[DFT (r2SCAN)] Al4As3 [R-3m] (remark: doubtful: it includes the strain energy of another functional's geometry): formation energy = -0.19 eV/atom
[MACE-MPA-0 (machine-learned potential)] AsNbO4 [Cmmm]: formation energy = -1.96 eV/atom
[DFT (r2SCAN)] AlMgNaO3 [C2/c]: formation energy = -2.52 eV/atom
[PW91] NbTa3Si4 [Pmmm] (remark: doubtful: it includes the strain energy of another functional's geometry): formation energy = -0.23 eV/atom
[DFT (LDA)] CuAu-type In0.5Ga0.5P (remark: doubtful: it includes the strain energy of another functional's geometry): formation energy = -0.27 eV/atom
[PBE+U] FeBa3O4F [I4/mcm]: formation energy = -2.88 eV/atom
[PET-OMAD-S (machine-learned potential)] NbGaC2 [P6_3mc]: formation energy = 0.34 eV/atom
[DFT-PBE] InGaPAs [Pmm2]: formation energy = -0.29 eV/atom
[revPBE] Cd2Mn6CN [P4/mmm] (remark: doubtful: it includes the strain energy of another functional's geometry): formation energy = -0.10 eV/atom
[DFT (LDA)] SbNiO3 [P4mm] (remark: doubtful: it includes the strain energy of another functional's geometry): formation energy = -1.05 eV/atom
[DFT-PBEsol] Pd2MnAs [Fm-3m]: formation energy = -0.20 eV/atom
[LAK] Tl6ClBr5 [C2/m] (remark: doubtful: it includes the strain energy of another functional's geometry): formation energy = -1.22 eV/atom
[PW91] ordered Sn0.0625Si0.4375Ge0.5 [P-4m2]: formation energy = 0.06 eV/atom
[DFT-PBEsol] GeVCSn [Pmm2]: formation energy = 0.58 eV/atom
[PET-OMAD-S (machine-learned potential)] Cr3Si-type PtNb3: formation energy = -0.43 eV/atom
[PBE+D3(BJ)] GeSSe [P3m1]: formation energy = -0.23 eV/atom
[DFT (r2SCAN)] ordered CoSi0.25Ge0.75 [R3] (remark: doubtful: it includes the strain energy of another functional's geometry): formation energy = -0.12 eV/atom
[DFT-PBEsol] cubic PTO, started as Pmmm: formation energy = -2.39 eV/atom; vs experiment: PbTiO3 (P4mm): formation enthalpy -1191 kJ/mol, or -2.468 eV/atom (single crystal, 298 K, Knudsen effusion mass spectrometry with DSC heat capacities)
[DFT-PBEsol] In4PAsSb2 [R3m]: formation energy = -0.10 eV/atom
[DFT (LDA)] SnGeS2 [Pmn21] (remark: doubtful: it includes the strain energy of another functional's geometry): formation energy = -0.49 eV/atom
[r2SCAN+D3(BJ)] Ca2SrF6 [I4/mmm]: formation energy = -4.27 eV/atom
[DFT-PBEsol] HfZrCN [P4/mmm]: formation energy = -1.54 eV/atom
[PW91] CuPt-ordered Ga2PAs [R3m]: formation energy = -0.38 eV/atom
[DFT (r2SCAN)] Sn2LaKO6 [I-42m] (remark: doubtful: it includes the strain energy of another functional's geometry): formation energy = -2.41 eV/atom